DFT results

Experimentally, GdRu2 (P63/mmc) has a formation enthalpy of -65.1 kJ/mol (powder, direct synthesis calorimetry). rev-vdW-DF2 predicts that hexagonal Laves phase GdRu2 has an E_form of -0.3 eV per atom.
RPBE predicts that AlB2-type CrB2 [P6/mmm] (remark: in its own antiferromagnetic order) has a net spin moment of 0.0 Bohr magnetons per atom.
PBE+D3 predicts that ReCl3 [R-3m] has a computed bandgap of 0.9 eV.
In the lab, GeIn2Na2S6 (Cc) shows a = 12.165, b = 7.821, c = 12.236 Å (single crystal, 293 K, single-crystal X-ray diffraction, on the paper's own axes). revTPSS gives GeIn2Na2S6 [No. 9] a lattice parameter along the a axis of 12.133 angstrom, a lattice constant b of 8.041 angstrom, a cell parameter along the c axis of 12.406 angstrom and a lattice parameter β of 108.27 deg.